Computed values

DFT-PBEsol run on Sr3CaAg8 [C2, #5], under an applied pressure of 0.5 GPa finished: density of states within about 0.4 eV of the Fermi energy = 0.388 states/eV per atom
r²SCAN+D3(BJ) run on Ni2Se3S [C2/m, #12], C2/m chemical order, 33% hetero-pairs finished: density of states within about 0.4 eV of the Fermi energy = 0.448 states/eV per atom, E_rel (reference: C2/m ordering, 42% unlike pairs) = 1.011 meV/atom
rSCAN run on beta-Fe2PO5 [I41/amd] (remark: not the ground state) finished: density of states within about 0.4 eV of the Fermi energy = 0.150 states/eV per atom, near-EF spin polarization = -99.79 %, largest local magnetic moment (spin contribution) = 3.965 μB; vs lab value: Fe2PO5 (Pnma): ordered moment 4.22 μB (for Fe, the larger of two iron sites, at 12.1 K)
optB88-vdW run on Co3Zn2B2 [Cmmm], spins ferromagnetic finished: density of states within about 0.4 eV of the Fermi energy = 0.766 states/eV per atom, near-EF spin polarization = -24.84 %, largest local magnetic moment (spin contribution) = 0.658 μB
DFT-HSE06 run on Co3Au3Sn2 [Pm, #6], -1% strain applied along the [010] axis (remark: doubtful: the cells may be in different spin or electronic states, so their differences needn't come from the stated change) finished: density of states within about 0.4 eV of the Fermi energy = 0.281 states/eV per atom, largest local magnetic moment (spin contribution) = 1.912 μB
HSE06+D3(BJ) run on NbMo3Se7Te [P3m1, #156], biaxial ε∥ = -2%, (0001) plane finished: density of states within about 0.4 eV of the Fermi energy = 0.242 states/eV per atom
PBEsol+D3(BJ) run on In3AsSb2 [P-3m1, #164], P3m1 chemical order, 33% hetero-pairs (remark: doubtful: a label or description may not fit the structure that was computed) finished: density of states within about 0.4 eV of the Fermi energy = 0.545 states/eV per atom
DFT-PBEsol run on LaMnGe [Pmmn, #59], moments aligned ↑↑↓↓ finished: density of states within about 0.4 eV of the Fermi energy = 0.955 states/eV per atom, largest local magnetic moment (spin contribution) = 2.315 μB, E − E(FM start) = -18.21 meV per Mn atom; vs lab value: LaMnGe (P4/nmm): ordered moment 3.58 μB (for Mn, 2 K, neutron powder diffraction)
MGGAC run on CrCo2Ni9 [P4/mmm, #123] finished: density of states within about 0.4 eV of the Fermi energy = 0.984 states/eV per atom, near-EF spin polarization = -41.16 %, largest local magnetic moment (spin contribution) = 2.573 μB
DFT (LDA) run on Ni13CoIr2 [P4/mmm, #123] finished: density of states within about 0.4 eV of the Fermi energy = 1.764 states/eV per atom, near-EF spin polarization = -43.18 %, largest local magnetic moment (spin contribution) = 1.630 μB
DFT-r2SCAN run on TiAlCu3 [R3m, #160], R3m chemical order, 57% hetero-pairs finished: density of states within about 0.4 eV of the Fermi energy = 0.528 states/eV per atom, near-EF spin polarization = 27.66 %, largest local magnetic moment (spin contribution) = 0.376 μB
SCAN run on Nb3WFe2 [P4/mmm, #123], spin polarization neglected finished: density of states within about 0.4 eV of the Fermi energy = 0.982 states/eV per atom